DFT results

[DD-r²SCANH with spin-orbit coupling] Bi2O2IBr in #99: computed bandgap energy = 2.24 eV; vs observed: Bi2O2IBr (alloy, P4/nmm): band gap = 1.81 eV (diffuse-reflectance absorption edge)
[DFT-r2SCAN] ZnCo2Se4 in Fd-3m: formation energy = -0.46 eV atom⁻¹
[r²SCAN+rVV10] K2CoO2 in I4/mmm (remark: the magnetic order is undecided): maximum magnetic moment on an individual atom = 2.21 Bohr magnetons, magnetisation μ0M = 0.36 T, magnetic energy difference ΔE = E_other − EFM (lowest-energy other order) = 0.0 meV per magnetic atom
[HSEsol] ScAgTe2 in #166: computed direct band gap = 1.65 eV, density = 6.53 g/cc, energy relative to competing phases = 66 meV/atom
[DFT-r2SCAN] CoCs2F4 in #139: computed direct band gap = 2.02 eV
[an optimally tuned hybrid (PBE-based)] LaTiTaO6 in C2: optimally tuned αSR = 23.1 %, quadratic spread of the Wannier function used to tune the functional = 1.13 Å²
[r²SCAN+D4] thorium oxytelluride in #129: formation energy = -2.93 eV atom⁻¹
[DFT-r2SCAN] Cs3CuO3 in P63/m: average volume per atom = 26.4 Å³ per atom
[DFT-PBE] Li5Mn7Ge4 in P-43m: maximum magnetic moment on an individual atom = 2.96 Bohr magnetons, magnetisation μ0M = 0.11 T, magnitude of the spin polarisation of the Fermi-level density of states = 100 %
[DFT-r2SCAN] Cu5Na2S5 in #160: magnetic moment per atom = 0.00 μB/atom
[DFT-r2SCAN] Ca4Cu2Mn9O24 in Cm: density = 4.49 g/cc, cohesion energy = 5.11 eV atom⁻¹
[DFT-r2SCAN] V2YLaO8 in #119: formation energy = -3.27 eV atom⁻¹